formula	space group	method	E_f [eV atom⁻¹]	measured
MgBa2Ge2	P4/mbm, #127	DFT (r2SCAN)	-0.5	-
Li2MoO4·H2O	P21, #4	DFT (PBEsol)	-1.9	-
ReO3	Cmcm	DFT (r2SCAN)	-1.6	ReO3 (Pm-3m): formation enthalpy = -588.6 kJ/mol, or -1.525 eV/atom (Knudsen effusion with mass spectrometry)
Cd2Hg2LaCs	P-3m1, #164	DFT (r2SCAN)	-0.4	-
VAlO4	P3121, #152	DFT (PBEsol)	-2.6	-
NaTe2O6	P2, #3	DFT (r2SCAN)	-1.2	-
CdCaSrAs2	Cmc21, #36	hybrid DFT (HSE06)	-1.1	-
InY3Sb4O16	P2/c, #13	hybrid DFT (HSE06)	-2.2	-
HfHF3	R-3m	DFT (r2SCAN)	-2.9	-
GaY3C	Pm-3m, #221	DFT (r2SCAN)	-0.6	-
GaCuSbI	R3m, #160	DFT (PBE)	-0.1	-
CaMgN	R-3m	r2SCAN+rVV10	-0.8	-
ThReZn	Imma	r2SCAN+rVV10	-0.1	-
Ba2Tl3Al	P3m1	DFT (r2SCAN)	-0.4	-
ZnSb2	P42/ncm, #138	r2SCAN+rVV10	0.1	-
MoN2	P63/mmc, #194	DFT (r2SCAN)	-0.4	-